* orthorhombic zinc metasilicate (space group Imm2), started as Cm: r2SCAN static k value 12
* tetragonal LN (space group P4/mbm): LDA (remark: doubtful: it includes the strain energy of another functional's geometry) formation energy per atom -2.8 eV per atom [measured: LiNbO3 (hexagonal, R3c): formation enthalpy = -2.8299 eV/atom (298 K)]
* A15 Ti3Ir (space group Pm-3n), -1.6% uniaxial strain along [111]: PBE atomic volume 16 Å³/atom [measured: unstrained Ti3Ir (Pm-3n): volume = 15.64 Å³/atom (diffraction)]
* KNaLi2Se2 (space group P4mm), +2% biaxial strain in the (001) plane, other dimensions held: PBE (remark: without LO-TO splitting) highest-frequency Γ mode without LO–TO splitting 363 cm⁻¹
* cubic V4W4SnSi3 (space group P-43m): PBE atomic volume 18 Å³/atom
* rhombohedral RuPtNi2Al4 (space group R-3m): PBE density of electronic states g(E) within roughly 0.2 eV on either side of the Fermi level 0.578 states/eV per atom
* hexagonal silicon carbide (space group P63mc), +0.5% biaxial strain in the (0001) plane: GFN1-xTB (tight binding) conduction-band effective mass 0.57 m_e [measured: unstrained SiC (α, P63mc): electron mass = 0.6 m_e (averaged effective mass)]
* trigonal Ga2AlP3 (space group P3m1), +3.6% shear strain between [11-20] and [1-100]: GFN1-xTB (tight binding) ΔE vs. the undeformed cell 3.693 meV/atom, tangential stress 1.502 GPa
* trigonal PtSn2S6 (space group P-3m1): HSE03 calculated direct band gap 2.006 eV
* PbSe (space group Cmcm), on the lattice of PbS: HSEsol (remark: doubtful) calculated direct band gap 1.097 eV [measured: unstrained PbSe (rocksalt, Fm-3m): smallest direct gap = 0.29 eV (300 K)]
* hexagonal HfMn6Sn4Ge2 (space group P6/mmm): PBEsol calculated band gap 0.0 eV
* monoclinic W2VGe2Si4 (space group C2/m): PBEsol formation energy per atom -0.3 eV per atom